Ga-I, (0 0 1) facet, 13.4 Å film; rSCAN; work function Φ: 4.24 eV [lab value: Ga (Cmce): work function 4.2 eV]
C (R-3m), 2D slab, 4 layers; vdW-DF-C09; work function Φ: 4.60 eV [lab value: C (P63/mmc): work function 4.8 eV (film, 7 layers, Kelvin probe force microscopy in ultra-high vacuum)]
Mo3W2Ta2 (C2/m), (1 1 0) facet, 4.4 Å film; DFT (r2SCAN); work function Φ: 4.42 eV
HfSeTe, sheet; WC (remark: doubtful); work function Φ: 4.82 eV
VHf3Se8, 2D slab; optB88-vdW (remark: doubtful); work function Φ: 5.46 eV
Cr2MoS6 (C2/m), sheet, 2 layers; rev-vdW-DF2; work function Φ: 5.84 eV
Heusler TiFe2Sn (Fm-3m), (110) surface, 8.4 Å film; DFT (PBE) (remark: doubtful); work function Φ: 4.32 eV
Al2CuNi (Imm2), (1 0 0) facet, 8.2 Å film; DFT (PBEsol); work function Φ: 4.27 eV
Heusler VMn2Al (Fm-3m), (110) surface, 8.1 Å film; DFT (PBE) (remark: doubtful); work function Φ: 4.76 eV
PtRu (Pmn21), (1 0 0) facet, 8.2 Å film; DFT (PBEsol); work function Φ: 5.04 eV
Li, (110)-oriented film, about 7 Å thick; DFT (PBE); work function Φ: 3.34 eV
face-centered cubic Au, (1 1 1) facet, 7.1 Å film; DFT (PBEsol); work function Φ: 5.32 eV [lab value: work function 5.3 eV (single crystal, (111) face)]